| formula | symmetry | case | measured | theory | remark | average volume per atom [A^3/atom] |
|---|---|---|---|---|---|---|
| TiWN | Imma, no. 74 | - | - | BEEF-vdW | - | 12.2 |
| Ba₃MoO₆ | C2/m, no. 12 | +1.5% biaxial strain in the (001) plane | - | DFT-PBEsol | - | 16.7 |
| LaCu₂GaGe | I4mm, no. 107 | - | - | DFT (LDA) | - | 17.3 |
| Cd5Be3Se4Te4 | R3m | - | - | DFT (r2SCAN) | - | 27.3 |
| ZrNbGeS₆ | P3m1, no. 156 | - | - | DFT (LDA) | - | 18.8 |
| cuprite Cu₂O | - | +2.25% uniaxial strain along [111] | unstrained Cu2O (Pn-3m): volume = 12.96 Å³/atom (diffraction) | LDA+U | - | 11.9 |
| Cs₂NaAsBr₅Cl | I4mm, no. 107 | - | - | MACE-MPA-0 (machine-learned potential) | - | 35.1 |
| Au₂InAlS₂Se₂ | C2, no. 5 | - | - | hybrid DFT (HSE06) | - | 25.5 |
| Ti2Se | P63/mmc | - | Ti2Se (Pnnm): volume = 16.46 Å³/atom (diffraction) | OFR2 | - | 17.2 |
| rhombohedral perovskite LaCuO₃ | - | +1.2% uniaxial strain along [11-20] | unstrained LaCuO3 (R-3c): volume = 11.54 Å³/atom (diffraction) | hybrid DFT (HSE06) | doubtful: it relaxed to a cell whose proportions differ from the given one's by over 8% | 11.8 |
| SrZn₅ | P6/mmm, no. 191 | - | SrZn5 (Pnma): volume = 19.59 Å³/atom (diffraction) | DFT (r2SCAN) | - | 19.4 |
| CaMoS₄ | I4₁/a, no. 88 | - | - | PET-OMAD-S (machine-learned potential) | - | 22.9 |
| TaPd₂ | Immm, no. 71 | +1.2% biaxial strain in the (001) plane | unstrained TaPd2 (Immm): volume = 15.36 Å³/atom (diffraction) | DFT (LDA) | - | 15.2 |
| 3R-WS₂ | R3m, no. 160 | at 6 GPa | WS2 (R3m) at ambient pressure: volume = 17.74 Å³/atom (diffraction) | rev-vdW-DF2 | - | 16.4 |
| VRh₃ | Pm3̄m, no. 221 | -1.2% uniaxial strain along [001] | unstrained VRh3 (Pm-3m): volume = 13.66 Å³/atom (diffraction) | MS1 | - | 13.3 |
| TeSe3O12 | P2 | - | - | MACE-MPA-0 (machine-learned potential) | - | 12.1 |
| TiAgB | Cmcm, no. 63 | -1.2% biaxial strain in the (100) plane | - | TM | - | 12.2 |
| RuGe2 | C2/m | - | - | hybrid DFT (HSE06) | - | 15.3 |
| HP-LaPdSn | - | - | - | vdW-DF-cx | - | 23.6 |
| AlBN2 | P-4m2 | +1.5% biaxial strain in the (110) plane | - | TM | - | 8.2 |
| Ca₂AuCuP₂ | P6̄m2, no. 187 | - | - | vdW-DF2 | - | 21.5 |
| MoPt₂ | Immm, no. 71 | +0.8% biaxial strain in the (100) plane | unstrained MoPt2 (Immm): volume = 15.06 Å³/atom (diffraction) | HISS | - | 14.9 |
| BaLaAu₂Zn₂ | P3̄m1, no. 164 | - | - | PET-OMAD-S (machine-learned potential) | - | 24.7 |
| BiSeBr | P63mc | +1.5% biaxial strain in the (0001) plane | - | DFT (LDA) | - | 30.0 |
| CsKCd2P2 | P-3m1 | - | - | DFT-PBEsol | - | 29.4 |
| L12 CrPd3 | Pm-3m | -0.5% uniaxial strain along [001] | - | r2SCAN+rVV10 | - | 14.5 |
| Na₄Zn | I4/mmm, no. 139 | - | - | DFT-PBEsol | - | 30.2 |
| chalcostibite CuSbS₂ | - | +1% uniaxial strain along [001] | unstrained CuSbS2 (Pnma): volume = 20.69 Å³/atom (diffraction) | DFT (r2SCAN) | - | 21.1 |
| In₂Ga₂N₃Sb | Amm2, no. 38 | - | - | DFT (r2SCAN) | - | 17.5 |
| Ca₆S₅Se | C2/m, no. 12 | at 6 GPa | - | DFT-PBEsol | - | 21.0 |
| Sc₃As₂S | P3̄m1, no. 164 | - | - | DFT (LDA) | - | 18.3 |
| GeSe₂O₆ | P2₁/c, no. 14 | - | - | r2SCAN+D3(BJ) | - | 13.8 |